DFT results

According to DFT (PBEsol), BaSrNb₂O₆ in Fm-3m, No. 225 (7.5 GPa) has a volume of 12.8 Å³ per atom.
At the r2SCAN meta-GGA level, MgGeN₂O₈ in C2/m, No. 12 shows an E_f of -0.70 eV/atom.
At the r2SCAN meta-GGA level, Ti₅VAu₂ in P-4m2, No. 115 shows a calculated bandgap of 0.00 eV.
At the TM level, RhNi₂Mg₃ in P4/mmm, No. 123 shows a N(E) within ~0.2 eV of EF of 0.389 states/eV per atom.
At the r2SCAN meta-GGA level, CdHgSe₂ in R3m, No. 160 (remark: without LO-TO splitting) shows a highest-frequency Γ mode without LO–TO splitting of 186 cm^-1.
At the DFT (PBEsol) level, Cs₃KTe₂ in P-4m2, No. 115 shows a second-order elastic constant C13 of 8.22 GPa, a second-order elastic constant C33 of 18.91 GPa, a second-order elastic constant C44 of 3.77 GPa, a Poisson's ratio (Hill) of 0.336, an aggregate compressional wave velocity VP of 2.233 km s⁻¹ and a transverse sound velocity vt of the polycrystalline aggregate of 1.109 km s⁻¹.
At the WC level, CdSnSeTe in R3m, No. 160 (lattice fixed to that of CdZnSeTe) (remark: doubtful: a control may not isolate what it is meant to, or may not be quite as described) shows a N(E) within ~0.2 eV of EF of 0.566 states/eV per atom and an avg. Fermi velocity vF of 5.014 10⁵ m/s.
At the HISS level, GaAl₄AsSb₄ in R3m, No. 160 ((0001) plane strained biaxially by -1.5%) shows a calculated direct band gap of 0.827 eV, a strain energy Es of 5.469 meV/atom and an average in-plane stress (tensile positive) of -2.163 GPa.
According to DFT (PBEsol), Mg₂Zn₃S₅ in R3m, No. 160 (remark: without LO-TO splitting) has a highest-frequency Γ mode without LO–TO splitting of 393 cm^-1.
At the DSH level, Al₄P₃N in P-43m, No. 215 shows a calculated bandgap of 1.41 eV.
According to DD-PBE0, NaAcTe₂ in P6₃/mmc, No. 194 has a calculated direct band gap of 2.787 eV.
According to SOGGA, Sc2YAl2N5 in R3m has a lowest zone-centre optic mode frequency (negative when imaginary) of 114.0 cm^-1.
At the DD-r2SCANH level, CoIr₃Sb₄S₄ in R3, No. 146 shows a calculated direct band gap of 1.885 eV.
According to MACE-MPA-0 (machine-learned potential), AgInTe2 in R3m has a second-order elastic constant C44 of 4.63 GPa, a Poisson's ratio (Hill) of 0.402, an aggregate compressional wave velocity VP of 2.791 km s⁻¹, a transverse sound velocity vt of the polycrystalline aggregate of 1.130 km s⁻¹ and a θD from elastic constants of 116.2 K. Measurements on AgInTe2 (I-42d) find a transverse speed of sound of 1.5 km/s (at room temperature, by ultrasonic pulse-echo, on a polycrystal) and a Debye temperature of 156 K (calorimetric, low-temperature heat capacity). Measurements on AgInTe2 (diamond-like, I-42d) find a longitudinal speed of sound of 3.159 km/s (ceramic, ultrasonic resonance interference).
At the DFT-LDA level, LaBiAl2O6 in Imm2 (-3% uniaxial strain along [100]) shows a strain energy Es of 10.66 meV/atom and a uniaxial stress (tension positive) of -11.04 GPa.
According to DFT (PBEsol), Mo₃W in Pm-3n, No. 223 has a N(E) within ~0.2 eV of EF of 0.566 states/eV per atom.
According to HSE06 hybrid DFT, La₂ZrScGe₂ in Immm, No. 71 (2 GPa) has a calculated bandgap of 0.00 eV.
At the HSE06+D3 level, MgSnO2 in I4mm (+1% biaxial strain in the (100) plane) shows a volume of 16.8 Å³ per atom.
At the r2SCAN-L level, Zr₂TiAu in P4/mmm, No. 123 shows a N(E) within ~0.2 eV of EF of 0.918 states/eV per atom and an avg. Fermi velocity vF of 2.474 10⁵ m/s.
According to r2SCAN meta-GGA, Ba₄CaTe₅ in I4/mmm, No. 139 (+2.4% biaxial strain parallel to (110), zero out-of-plane strain) (remark: without LO-TO splitting) has a highest-frequency Γ mode without LO–TO splitting of 150 cm^-1.
According to r2SCAN+SOC, ZrNbSb in I4/mmm, No. 139 has an E_f of -0.63 eV/atom.
According to HSEsol, Ti₂GaGe₃ in Amm2, No. 38 has a volume of 15.3 Å³ per atom.
At the r2SCAN meta-GGA level, Cu₃Sn₄ in C2/m, No. 12 (sheared by +3.38% between the [100] and [010] axes) shows a N(E) within ~0.2 eV of EF of 0.343 states/eV per atom, a strain energy Es of 2.366 meV/atom and a τ_shear of 1.082 GPa.
At the optB86b-vdW level, Hf₃Pb in Cmcm, No. 63 shows a N(E) within ~0.2 eV of EF of 0.786 states/eV per atom.
At the PBEsol+D3(BJ) level, rock-salt potassium fluoride ((111) plane strained biaxially by +0.8%) shows a strain energy Es of 0.281 meV/atom and an average in-plane stress (tensile positive) of 0.458 GPa.
According to DFT (PBEsol), KICl in Cm, No. 8 (remark: doubtful) has a me* of 0.84 m_e.
At the HSE06 hybrid DFT level, cesium cyanide (CsCN) in Pmmn, No. 59 shows a calculated direct band gap of 6.800 eV.
At the optPBE-vdW level, LaAgAs in P6₃/mmc, No. 194 shows a N(E) within ~0.2 eV of EF of 0.936 states/eV per atom.
According to HSE03, Zn₂InN in R-3m, No. 166 has a volume of 15.5 Å³ per atom.
According to SevenNet-l3i5 (machine-learned potential), V₄GaGe in P4/mmm, No. 123 has a lowest zone-centre optic mode frequency (negative when imaginary) of 107.4 cm^-1.
At the vdW-DF-C09 level, TiOsAl₂ in F-43m, No. 216 (remark: doubtful: it includes the strain energy of another functional's geometry) shows an E_f of -0.51 eV/atom.
At the r2SCAN meta-GGA level, Ga₂AlPAs₂ in P3m1, No. 156 ((0001) plane strained biaxially by +1.5%) shows a volume of 22.5 Å³ per atom.